DFT results

orthorhombic MgSb2 in Amm2 by LDA => calculated energy gap 0.00 eV
CuGaTi2O6 in R3, +0.8% uniaxial strain along [1-100] by PBE => calculated energy gap 0.94 eV
WRe2S3Se3, free-standing 2D crystal, -2% equibiaxial in-plane strain by HSE06@PBE => calculated energy gap 0.64 eV
trigonal Sn2Ge7C3 in P3m1 by PBE => calculated energy gap 0.00 eV
trigonal SnSi5C6 in P3m1, at 3 gigapascals by PBE => calculated energy gap 0.64 eV
Pt3Co2Al5 in C2/m by PBEsol => calculated energy gap 0.00 eV
trigonal Mg2CdZnO4 in P3m1 by HSE06@PBE => calculated energy gap 2.13 eV
KPb2PF2 in P-6m2, at 2 GPa by revPBE => calculated energy gap 0.39 eV
1T-TiSe2 by PBEsol => calculated energy gap 0.00 eV; vs lab value: band gap = 0.08 eV (1T, normal state (1x1x1), 300 K, ARPES)
monoclinic Ga4TeSe2S in Cm by HSE06@PBE => calculated energy gap 0.93 eV
cubic Lu3Sb5O12 in I-43m by PBEsol => calculated energy gap 3.01 eV
rhombohedral AgTaO3 in R-3c, uniaxially strained by -1.5% along [0001] by HSE06 => calculated energy gap 3.22 eV